First-principles data

Q: What does SevenNet-0 (machine-learned potential) give for NiAs-type SnCu (No. 194) (ε_[0001] = -1%, uniaxial)?
A: The energy relative to the unstrained cell is 0.484 meV/atom and the uniaxial stress, positive in tension is -0.814 GPa.

Q: What does DFT-PBEsol give for YCu (No. 221)?
A: The Poisson's ratio (Hill average) is 0.289, the longitudinal speed of sound in a polycrystal is 4.524 km/s, the transverse speed of sound in a polycrystal is 2.465 km/s and the elastic Debye temperature is 301.2 K.
When YCu (Pm-3m) is measured, the Poisson's ratio is 0.3 (from measured elastic constants). When YCu (Pnma) is measured, the Debye temperature is 260 K (calorimetric, calorimetry 2-80 K).

Task: estimate the LAK result for Li4Br3Cl (No. 221).
Answer: energy of mixing from LiCl and LiBr in the Fm-3m structure 11.14 meV/atom

Task: estimate the DFT-PBEsol result for Ba3PbSe4 (No. 221).
Answer: volume 33.6 Å³ per atom

Q: What does DFT-PBE give for AlBNP (No. 156) (ε_[11-20] = +1%, uniaxial)?
A: The mean electron effective mass is 0.27 electron masses.

Task: estimate the DFT (LDA) result for TiSiC2 (P3m1) (+2% uniaxial strain along [0001], other dimensions held) (remark: doubtful).
Answer: mean electron effective mass 0.26 electron masses

Task: estimate the PET-OMAD-S (machine-learned potential) result for MgCdS2 (No. 115) (biaxial ε∥ = +2%, (001) plane).
Answer: mean lattice thermal conductivity at 300 K 10.40 W/(m K), lattice thermal conductivity across the c axis at 300 K 11.63 W/(m K), lattice thermal conductivity along the c axis at 300 K 7.944 W/(m K) and mean lattice thermal conductivity at 300 K with a single isotope of each element 10.72 W/(m K)

Task: estimate the DFT-PBEsol result for antifluorite potassium sulphide.
Answer: lattice constant a 7.344 Å, density 1.849 g/cm³, mean distance to the nearest neighbour 3.180 Å, shortest distance from K to its first shell of neighbours 3.180 Å and longest distance from K to its first shell of neighbours 3.180 Å
As measured, K2S (Fm-3m) has a = 7.39 Å (fluorite, X-ray diffraction) and a density of 1.74 g/cm³ (cubic, 298 K).